orthorhombic perovskite yttrium scandate, V_O^{×} center, O-rich by r2SCAN -> formation enthalpy 7.01 eV
Pt7Sn8TcS8 in P1, No. 1 by r2SCANh -> highest magnetic moment on any atom 1.88 μ_B, saturation magnetic polarisation J_s 0.00 T
Pd8Ge2Sb in C2/m, No. 12 by r2SCAN -> formation energy per atom -0.45 eV per atom
W15RhB16 in C2, No. 5 by r2SCAN -> magnetic moment 0.00 μB per atom
Ga2ZrO5 in Cmcm by r2SCAN -> particle elongation (Gibbs–Wulff construction) 1.08, equilibrium morphology flatness 1.14, Wulff area fraction of the main facet family 57 %, weighted surface energy of the Wulff shape 1.03 J/m², formation energy ΔE_f for a 5 nm crystallite -2.503 eV per atom, sphericity of the equilibrium crystal shape 0.874
Y3Pt2In3 in P-62m, (11-21) surface by r2SCAN (remark: on the YPt side of (11−21), with the saddle 0.66 eV below the gas) -> dissociative adsorption barrier of gas-phase H2S (r2SCAN) 0.00 eV
Sc2MgGe2 (211) in P4/mbm, No. 127 by r2SCAN -> workfunction 3.85 eV
NiSn(BO3)2 in P2/c, No. 13 by r2SCAN+U -> bulk modulus B 175 GPa
MgMnO3 in R-3 by HSE06 (remark: without LO-TO splitting) -> highest-frequency Γ mode without LO–TO splitting 696 1/cm
PtBi2 in P31m by r2SCAN+D4 -> calculated band gap 0.00 eV; vs measured: band gap = 0 eV (trigonal layered, metallic, no gap)
NaSbF6 in Fm-3m, (100) surface, atoms: as cut by r2SCAN+rVV10 -> ionization energy (IE) calculated with a semilocal XC functional 10.61 eV, electron affinity E_ea calculated with a semilocal XC functional 4.36 eV
Hf7TiO16 in P1 by HSE06 -> calculated band gap 4.75 eV
anti-La2O3-type Mg3Sb2, Ge_Sb center by the study of a defect (r2SCAN+rVV10, against HSE06's band edges) -> defect formation energy (DFE) with E_F at the center of the band gap, under defect-favoring growth conditions 0.43 eV
Li3La2(BO3)3 in P21/c, No. 14 by r2SCAN -> modulus of rigidity 40 GPa, E 106 GPa
Fe4Co5Ge (101) in C2/m, No. 12 by r2SCAN -> workfunction 4.85 eV
SmPtGe2 in Immm, No. 71 by r2SCAN -> volumetric mass density 10.30 g/cc, decomposition energy ΔE_d (compound minus competing phases) -25 meV atom⁻¹, DOS at the Fermi level 0.28 per eV per atom